Relaxed structures from a DFT study of interstitial Fe in TiO2 (I41/amd)

They can include metastable forms and reference structures, such as a clean host or a free molecule. Learned potentials proposed many of the starting structures, and made any amorphous part.

A periodic cell (FeO48Ti24, charge +6, net moment 2 μB), relaxed in DD-RSH-CAM with forces of up to 0.17 eV/Å left:
73
Lattice="0 0 9.58 -7.5551 7.5551 0 -9.4438 -1.8888 4.79" pbc="T T T"
Ti -3.724 2.874 1.174
Ti -7.407 6.763 1.175
O -9.442 6.454 1.486
O -5.626 2.819 1.592
O -7.57 2.746 3.108
O -3.787 2.874 3.147
O -11.32 6.683 3.108
O -7.585 6.695 3.099
Ti -5.668 -0.972 3.59
Ti -9.415 2.707 3.602
Ti -5.669 2.852 3.587
Ti -9.477 6.725 3.604
O -9.44 4.717 3.934
O -9.428 0.897 3.983
O -5.663 0.94 4.025
O -1.904 0.981 3.983
O -13.141 4.72 3.998
O -5.741 4.713 3.996
O -5.641 -0.964 5.547
O -9.434 -0.923 5.55
O -13.16 2.842 5.516
O -9.423 2.815 5.48
O -5.701 2.844 5.546
O -9.476 6.62 5.481
Ti -9.443 4.716 5.754
Ti -5.667 0.941 5.881
Ti -13.221 4.731 5.926
Ti -5.666 4.705 5.924
Ti -9.419 0.943 5.971
Ti -1.915 0.936 5.97
O -15.076 4.694 6.349
O -7.528 0.93 6.447
O -11.315 0.968 6.398
O -3.806 0.954 6.448
O -11.215 4.721 6.508
O -7.676 4.717 6.509
O -1.86 0.879 7.937
O -9.473 0.992 7.936
O -13.293 4.715 7.932
O -5.597 4.72 7.93
O -5.667 0.938 8.119
Ti -11.388 0.979 8.322
Ti -11.554 4.737 8.326
Ti -7.335 4.697 8.328
Ti -7.707 0.925 8.376
Ti -3.626 0.953 8.376
Ti -15.198 4.729 8.389
O -9.446 4.716 8.552
O -7.554 -0.939 8.782
O -7.479 2.841 8.82
O -3.779 2.817 8.781
O -11.368 2.878 8.827
O -11.411 6.593 8.822
O -7.521 6.556 8.829
O -11.346 0.915 10.339
O -15.18 4.703 10.307
O -7.643 0.904 10.362
O -3.694 0.976 10.363
O -11.249 4.732 10.478
O -7.641 4.703 10.477
Fe -9.445 4.718 10.564
Ti -7.61 -0.996 10.753
Ti -3.951 -0.773 10.773
Ti -11.483 2.673 10.752
Ti -7.385 2.652 10.773
O -13.258 2.853 11.138
O -9.448 2.981 11.067
O -9.463 -0.971 11.189
O -5.71 -0.933 11.172
O -7.546 -1.002 12.728
O -11.305 2.737 12.678
Ti -9.389 -0.991 13.112
Ti -13.134 2.815 13.18

A periodic cell (FeO48Ti24, charge +5, net moment 3 μB), relaxed in DD-RSH-CAM with forces of up to 0.14 eV/Å left:
73
Lattice="0 0 9.58 -7.5551 7.5551 0 -9.4438 -1.8888 4.79" pbc="T T T"
Ti -3.727 2.866 1.177
Ti -7.407 6.755 1.171
O -9.452 6.442 1.472
O -5.631 2.833 1.59
O -7.577 2.721 3.103
O -3.777 2.853 3.145
O -11.323 6.686 3.102
O -7.587 6.671 3.09
Ti -5.71 -0.941 3.589
Ti -9.415 2.689 3.593
Ti -5.639 2.798 3.587
Ti -9.489 6.721 3.593
O -9.445 4.706 3.939
O -9.456 0.888 3.964
O -5.669 0.928 4.002
O -1.886 0.968 3.965
O -13.152 4.713 3.999
O -5.738 4.699 3.998
O -5.649 -0.964 5.54
O -9.46 -0.933 5.547
O -13.162 2.836 5.521
O -9.436 2.807 5.475
O -5.706 2.822 5.539
O -9.476 6.606 5.476
Ti -9.449 4.705 5.747
Ti -13.223 4.735 5.905
Ti -5.674 4.678 5.904
Ti -9.42 0.935 5.988
Ti -5.672 0.929 5.969
Ti -1.924 0.92 5.987
O -15.078 4.698 6.342
O -7.559 0.918 6.392
O -11.322 0.953 6.398
O -3.787 0.951 6.393
O -11.224 4.717 6.504
O -7.68 4.698 6.505
O -5.673 0.924 7.932
O -1.906 0.862 7.92
O -9.439 0.985 7.92
O -13.293 4.703 7.928
O -5.607 4.71 7.927
Ti -7.55 0.898 8.335
Ti -11.325 0.959 8.319
Ti -3.795 0.961 8.334
Ti -11.56 4.732 8.331
Ti -7.339 4.68 8.332
Ti -15.2 4.712 8.387
O -9.451 4.705 8.541
O -7.58 -0.967 8.785
O -7.511 2.844 8.826
O -3.762 2.823 8.783
O -11.361 2.861 8.822
O -11.388 6.568 8.828
O -7.538 6.551 8.823
O -11.331 0.902 10.336
O -7.569 0.89 10.338
O -3.78 0.969 10.338
O -15.192 4.687 10.312
O -11.251 4.71 10.484
Fe -9.45 4.707 10.544
O -7.649 4.703 10.482
Ti -11.492 2.657 10.749
Ti -7.618 -1.011 10.754
Ti -3.955 -0.783 10.77
Ti -7.392 2.641 10.771
O -13.266 2.829 11.13
O -9.448 2.972 11.053
O -9.469 -0.975 11.188
O -5.716 -0.97 11.169
O -7.568 -1.003 12.726
O -11.314 2.738 12.67
Ti -9.466 -0.992 13.108
Ti -13.144 2.811 13.178

A periodic cell (FeO48Ti24, charge +1, net moment 3 μB), relaxed in DD-RSH-CAM with forces of up to 0.17 eV/Å left:
73
Lattice="0 0 9.58 -7.5551 7.5551 0 -9.4438 -1.8888 4.79" pbc="T T T"
Ti -3.761 2.878 1.185
Ti -7.479 6.68 1.178
O -5.657 2.841 1.601
O -9.52 6.748 1.625
O -7.549 2.816 3.128
O -3.782 2.837 3.145
O -11.364 6.642 3.17
O -7.548 6.623 3.196
Ti -5.667 -0.947 3.602
Ti -9.438 2.758 3.601
Ti -5.675 2.831 3.595
Ti -9.444 6.696 3.61
O -9.45 4.738 3.849
O -5.679 0.948 4.012
O -9.457 0.954 3.976
O -1.888 0.974 4.022
O -13.22 4.727 4.028
O -5.67 4.711 4.019
O -9.429 -0.849 5.503
O -13.209 2.842 5.548
O -5.669 2.834 5.549
O -9.445 2.869 5.517
O -9.456 6.599 5.541
O -5.666 -0.936 5.558
Ti -9.436 0.934 5.974
Ti -5.665 0.944 5.972
Ti -1.893 0.932 6.006
Ti -13.215 4.74 5.999
Ti -9.448 4.718 6.002
Ti -5.681 4.711 5.969
O -3.781 0.948 6.403
O -11.338 0.969 6.404
O -7.551 0.962 6.398
O -11.316 4.74 6.434
O -7.556 4.717 6.407
O -15.022 4.724 6.46
O -9.447 0.94 7.932
O -5.665 0.925 7.934
O -1.9 0.933 7.942
O -9.433 4.701 7.922
O -13.182 4.717 7.996
O -5.667 4.716 7.954
Ti -7.554 0.916 8.34
Ti -11.34 0.961 8.345
Ti -3.788 0.971 8.349
Ti -15.13 4.715 8.384
Ti -11.356 4.741 8.374
Ti -7.53 4.714 8.355
O -7.548 -0.957 8.795
O -11.349 2.831 8.825
O -7.507 2.801 8.791
O -3.77 2.846 8.789
O -11.346 6.619 8.831
O -7.549 6.598 8.767
O -7.539 0.898 10.329
O -3.832 0.99 10.333
O -11.376 0.923 10.352
O -7.684 4.641 10.363
O -15.122 4.71 10.359
O -11.204 4.725 10.413
Ti -7.463 2.7 10.731
Ti -7.576 -0.992 10.769
Ti -11.419 2.725 10.761
Ti -11.416 6.743 10.772
O -5.689 -0.951 11.196
O -9.456 -0.943 11.181
O -9.454 2.733 11.167
O -13.24 2.84 11.185
Fe -9.404 4.746 11.304
O -7.564 -0.952 12.731
O -11.345 2.833 12.718
Ti -9.436 -0.97 13.152
Ti -13.211 2.852 13.177
